Computed values

rock-salt EuTe / vdW-DF2 / a-axis length: 6.740 Å [lab value: a = 6.6 Å (NaCl type, 298 K)]
PbVO2(SeO3)F (space group Pbca) / rev-vdW-DF2 / a-axis length: 8.166 Å / b-axis lattice constant: 12.979 Å / unit-cell parameter c: 9.850 Å [lab value: a = 8.147, b = 13.026, c = 9.812 Å (293 K, diffraction, on the paper's own axes)]
B2 CuSc (space group #221) / GGA-PBEsol / a-axis length: 3.211 Å [lab value: a = 3.256 Å (diffraction)]
cubic pyrochlore AgSbO3 / MS2 / a-axis length: 10.311 Å [lab value: a = 10.32 Å (pyrochlore type, X-ray powder diffraction)]
rock-salt NdN / AM05 / a-axis length: 5.109 Å [lab value: a = 5.151 Å (NaCl type)]
melilite-type CdSr2Ge2OS6 / vdW-DF-cx / a-axis length: 9.600 Å / unit-cell parameter c: 6.170 Å [lab value: a = 9.573 Å (tetragonal)]
marcasite CrSb2 / r2SCAN0 / a-axis length: 6.250 Å / b-axis lattice constant: 7.031 Å / unit-cell parameter c: 3.252 Å [lab value: a = 6.028, b = 6.874, c = 3.272 Å (powder, on the paper's own axes)]
KH3Se2O6 (space group Pbcn) / MS2 / a-axis length: 16.294 Å / b-axis lattice constant: 6.350 Å / unit-cell parameter c: 6.400 Å
L10 AlTi / vdW-DF-cx / a-axis length: 2.801 Å / unit-cell parameter c: 4.054 Å [lab value: AlTi (tetragonal P4/mmm): a = 2.831, c = 4.067 Å (phase in multiphase Ta-doped Ti-Al alloy, XRD Rietveld refinement)]
orthorhombic FeLuO3 / r2SCAN+D4 / a-axis length: 5.544 Å / b-axis lattice constant: 7.541 Å / unit-cell parameter c: 5.176 Å [lab value: a = 5.547, b = 7.565, c = 5.213 Å (diffraction, on the paper's own axes)]
Magnéli phase V4O7 / revPBE / a-axis length: 5.586 Å / b-axis lattice constant: 6.854 Å / unit-cell parameter c: 7.097 Å / unit-cell parameter α: 64.24 degrees / unit cell parameter beta: 70.45 degrees / unit cell angle ∠(a, b): 75.00 degrees [lab value: a = 5.504 Å (four-circle X-ray diffraction, on the paper's own axes)]
La4Cu6MnS10 (space group P-1) / PBE+U / a-axis length: 6.642 Å / b-axis lattice constant: 7.330 Å / unit-cell parameter c: 8.863 Å / unit-cell parameter α: 83.65 degrees / unit cell parameter beta: 74.28 degrees / unit cell angle ∠(a, b): 89.81 degrees
Bi2Ge3O9 (space group #176) / revPBE / a-axis length: 7.227 Å / unit-cell parameter c: 10.394 Å [lab value: a = 7.006, c = 9.786 Å (diffraction)]
rock-salt LaTe / r2SCAN+rVV10 / a-axis length: 6.462 Å [lab value: a = 6.429 Å (diffraction)]
Mo5Ge3 (space group #193) / rev-vdW-DF2 / a-axis length: 7.421 Å / unit-cell parameter c: 5.120 Å
ordered In0.5Al0.5P (space group #122) / r2SCAN0 / a-axis length: 5.665 Å / unit-cell parameter c: 11.279 Å